Calculated properties

## tetragonal Sc₂Te (No. 139), +1.5% biaxial strain in the (001) plane
r2SCAN results
lowest zone-center optical phonon frequency (negative if imaginary): 86.77 cm-1

## tetragonal VNbWC₃ (No. 107)
r2SCAN+SOC results
formation enthalpy: -0.33 eV atom⁻¹

## magnesium metasilicate post-perovskite
WC results
volume: 8.3 Å3/atom
measured: MgSiO3 (Pbca): volume = 10.39 Å³/atom (diffraction)

## TiNbAu (P-3m1)
r2SCAN results
volume: 16.9 Å3/atom

## trigonal MgZn₅S₃Se₃ (No. 156), -1.2% biaxial strain in the (0001) plane
HSE06 results
calculated lowest direct band-gap energy E_dir: 2.801 eV

## PtRh3Cu2Al6 (I4mm)
PET-OMAD-S (machine-learned potential) results
bulk modulus B_0: 163 GPa

## orthorhombic TaNi₅ (No. 65), -2.25% biaxial strain in the (001) plane, other dimensions held
HISS results
DOS near E_F (about ±0.2 eV): 0.365 states/eV per atom
strain energy: 19.90 meV/atom
mean in-plane stress (negative in compression): -13.28 GPa

## Fe2Rh (Fd-3m)
rev-vdW-DF2 results
formation enthalpy: 0.04 eV atom⁻¹